{"compound": "tetragonal NbZrO4", "space_group": "P-4m2, no. 115", "method": "PBE", "density of states within about 0.2 eV of the Fermi level [states/eV per atom]": 0.651}
{"compound": "hexagonal ordered W0.5Mo0.5Co3", "space_group": "P-6m2, no. 187", "system": "+1% biaxial strain in the (0001) plane", "method": "LDA", "net magnetic moment [μB per atom]": 0.10}
{"compound": "monoclinic ordered NiGe0.25Si0.75", "space_group": "Pm, no. 6", "method": "LDA", "volume [Å³ per atom]": 11.8}
{"compound": "orthorhombic NbMnC", "space_group": "Pnc2, no. 30", "system": "+2.4% uniaxial strain along [001]", "method": "PBEsol", "longest distance from C to its first shell of neighbours [Å]": 2.135, "mean transverse strain [%]": -0.553}
{"compound": "tetragonal K3NbO8", "space_group": "I-42m, no. 121", "system": "+2% biaxial strain in the (110) plane", "method": "PBEsol", "energy relative to the unstrained cell [meV/atom]": 0.969, "mean in-plane stress, positive in tension [GPa]": 0.783}
{"compound": "cubic LuCu2Li", "space_group": "Fm-3m, no. 225", "system": "on the lattice of LuCu2In", "method": "PBE+D3(BJ)", "density of states within about 0.2 eV of the Fermi level [states/eV per atom]": 0.686, "mean Fermi velocity [10⁵ m/s]": 5.442}
{"compound": "cubic ordered AlSb0.25As0.75", "space_group": "P-43m, no. 215", "system": "+0.75% biaxial strain in the (001) plane", "method": "MACE-MPA-0+D3(BJ) (machine-learned potential)", "remark": "without LO-TO splitting", "highest zone-center phonon frequency [cm⁻¹]": 337}
{"compound": "half-Heusler HfPtGe", "method": "GW (G0W0 from PBE)", "calculated smallest direct gap [eV]": 1.431}
{"compound": "orthorhombic Sc3FeC4", "space_group": "Immm, no. 71", "observed": "volume 11.16 Å³/atom (293 K, diffraction)", "method": "MACE-MPA-0 (machine-learned potential)", "volume [Å³ per atom]": 11.1}
{"compound": "orthorhombic Al3P2As", "space_group": "C222, no. 21", "system": "+2.4% biaxial strain in the (001) plane, other dimensions held", "method": "GLLB-SC", "calculated smallest direct gap [eV]": 2.548}
{"compound": "tetragonal lutetium orthotantalate", "space_group": "P-4m2, no. 115", "observed": "LuTaO4 (phase not stated): density 9.75 g/cm³", "method": "PBEsol", "lattice constant a [Å]": 3.528, "lattice constant c [Å]": 5.226, "density [g/cm³]": 10.72, "mean distance to the nearest neighbour [Å]": 2.067}
{"compound": "hexagonal InBN2", "space_group": "P-6m2, no. 187", "method": "rVV10", "formation energy [eV per atom]": 1.18}